Simulation summary

Au4ScZn6 (space group P-6m2) was studied in DFT-r2SCAN, where its Re ε_r at 633 nm wavelength equals -19 and its imaginary dielectric function ε_2(633 nm) equals 23.
In the lab, CeIn3 (Pm-3m) shows a bulk modulus of 67 GPa (cubic). Within DFT-r2SCAN, CeIn3 (space group Pm-3m) is found to have a volume scaling exponent of the magnetic moment of 1.11 and an inverse volume compressibility of 56.4 GPa.
Within DFT-HSE06, C8H10Mn3N8O10 (space group P2_1/c) is found to have a calculated smallest direct band-gap energy E_g,dir of 2.95 eV.
Within DFT-r2SCAN, Ag4Dy3Sn4 (space group Immm) is found to have an intraband plasma frequency of 2.96 eV, a root mean square (RMS) electron velocity on the Fermi surface of 6.21 ×10⁵ m/s, an interconnect figure of merit ρλ of 37.7 ×10⁻¹⁶ Ω m², a lowest Drude plasma frequency of 2.15 eV, a maximum Drude plasma frequency of 3.68 eV and a ρ_0λ along the best axis of 27.0 ×10⁻¹⁶ Ω m².